Compound; Symmetry; System; Method; Remark; Result; experiment
monoclinic Ge2Bi2Te5; Cm; -3% uniaxial strain along [010]; HSE06@PBE; -; computed Eg 0.76 eV; -
ordered In0.5Ga0.5Se; -; freestanding sheet; hybrid DFT (HSE06); doubtful; E_vac − E_VBM 6.56 eV; -
WReS2Se2; P3m1; -; optB88-vdW; -; density of states N(E) averaged over approximately EF ± 0.2 eV 0.497 states/eV per atom; -
trigonal AsAlB2N4; P3m1; -; PBE+D3(BJ); -; "density 3.800 g/cm³; mean nearest-neighbor separation 1.708 Å; length of lattice vector a 2.714 Å; c 24.60 Å; average distance from the As site to its first coordination shell 2.092 Å"; -
cubic perovskite LaScO3; -; -; SevenNet-0 (machine-learned potential); -; E_f -3.38 eV/atom; -
2H-GaAs; -; -2% biaxial strain in the (10-10) plane; GFN1-xTB (tight binding); without LO-TO splitting; top zone-centre optical mode 228 1/cm; GaAs (P63mc): highest zone-centre phonon = 267 cm⁻¹ (nanostructure, Raman scattering at room temperature)
hexagonal KPb2PCl2; P-6m2; -; GW (G0W0 from LDA); -; computed Eg (direct) 1.100 eV; -
monoclinic Mg5ZnO6; P2/m; +0.75% shear strain between [001] and [100]; hybrid DFT (HSE06); -; computed Eg (direct) 5.372 eV; -
2H-MoTe2; P63/mmc; +2% biaxial strain in the (0001) plane, other dimensions held; rev-vdW-DF2; -; computed Eg 0.66 eV; unstrained MoTe2 (2H, P63/mmc): band gap = 1.0 eV
tetragonal MnFe2Pt9; P4/mmm; -; DFT (PBE); -; E_f -0.24 eV/atom; -
tetragonal LiZn4PBi2; P4/mmm; -; PET-OMat-S (machine-learned potential); -; E_f 0.03 eV/atom; -
cubic FePdAgIn; F-43m; at 4 GPa; DFT (PBEsol); -; atomic volume 15.5 Å3/atom; -